DFT results

formula, space group, system, theory, remark, result, measured
C4H12I4N2, No. 2, at 3 GPa, GW (G₀W₀@r²SCAN), -, calculated lowest direct band-gap energy E_dir 3.567 eV, -
Hf5Pt3, P-4m2, on the lattice of Ti5Pt3, PBEsol, -, DOS near EF (about ±0.2 eV) 0.544 states/eV per atom, -
Ga4BP5, No. 119, -, r2SCAN, -, bulk modulus B 98 GPa, -
CdZn5Se2Te4, No. 156, -, PET-MAD-S 1.6 (machine-learned potential), -, elastic stiffness c44 18.46 GPa; ν (Hill average) 0.298; longitudinal sound speed in the polycrystalline material 3.753 km s⁻¹; transverse wave speed cT in a polycrystalline solid 2.011 km s⁻¹; θD from elastic constants 221.3 K, -
Zn3SeTe2, No. 21, "(001) biaxial strain, ε = -0.75%", r2SCAN, -, electron effective mass m* 0.09 m₀, -
MnFe3Pd3Ni, Pmm2, at 4 GPa, r2SCAN, -, magnetization M 1.86 μB/atom, -
Pb5SnZnSe7, No. 160, -1% [0001] uniaxial strain, BEEF-vdW, -, volume 29.5 A^3/atom, -
Gd3Si2, No. 127, -, PET-OMat-S (machine-learned potential), -, bulk modulus B 57 GPa, -
ScInPbCl6, No. 149, +1.5% [0001] uniaxial strain, MACE-MPA-0 (machine-learned potential), -, strain energy 0.222 meV/atom; tension-positive uniaxial stress 0.138 GPa, -
Fe7SnAl4, No. 164, -, SevenNet-l3i5 (machine-learned potential), -, elastic stiffness c44 49.97 GPa; ν (Hill average) 0.366; longitudinal sound speed in the polycrystalline material 5.751 km s⁻¹; transverse wave speed cT in a polycrystalline solid 2.642 km s⁻¹; θD from elastic constants 377.0 K, -
Au9CuAg2, No. 65, at 16 GPa, HSE06, -, volume 15.6 A^3/atom, -
Zn2Ga2S2Se3, No. 164, -, PET-MAD-S 1.6+D3(BJ) (machine-learned potential), without LO-TO splitting, ω_max(Γ) 417 1/cm, -
Cu3Co2PtNi2, No. 69, -, EAM (force field), -, volume 11.4 A^3/atom, -
VNb2Mo4, No. 160, -, r2SCAN, -, crystal density 8.979 g cm⁻³; mean NN distance 2.655 Å; lattice constant a 3.036 Å; lattice parameter c 43.14 Å; ⟨d⟩ from the V site to its 12 NNs 2.842 Å, -
K2MgI4, No. 65, -, PET-OMAD-S+D3(BJ) (machine-learned potential), without LO-TO splitting, ω_max(Γ) 220 1/cm, -
ordered Sn0.5Ge1.5Pb3, No. 44, -, PET-MAD-S 1.6 (machine-learned potential), -, formation enthalpy 0.19 eV per atom, -
Mo4Cr3WMn4Ga4, No. 215, -, PBEsol, -, DOS near EF (about ±0.4 eV) 0.814 states/eV per atom; spin polarization near the Fermi level -43.86 %; maximum atom-resolved spin moment 1.298 μB, -
Ge2SnS2Te, No. 164, -, r2SCAN, -, volume 23.5 A^3/atom, -
PbTi2SnO6, Amm2, -0.5% uniaxial strain along [100], HSE06, -, calculated band gap 2.61 eV, -
MnAl, No. 123, ↑↑ spin arrangement, PBEsol, -, DOS near EF (about ±0.4 eV) 0.591 states/eV per atom; spin polarization near the Fermi level -39.66 %; maximum atom-resolved spin moment 2.240 μB, "MnAl (τ, P4/mmm): ordered moment = 1.94 μB (for Mn)"
C8H8N18O8, P-1, -, rVV10, -, volume 10.1 A^3/atom, "volume = 10.31 Å³/atom (85 K, diffraction)"
MnCoGe, No. 194, -, PBEsol+SOC, -, magnetization M 0.93 μB/atom, saturation moment per atom = 0.9 μB (Ni2In type)
Mn3P, No. 82, -0.8% [001] uniaxial strain, PBEsol, -, mean ε_trans 0.239 %, -
C10H10F6ClN2P, C2/m, +3% shear strain between [100] and [010], r²SCAN+D3(BJ), doubtful, electron effective mass m* 3.50 m₀, -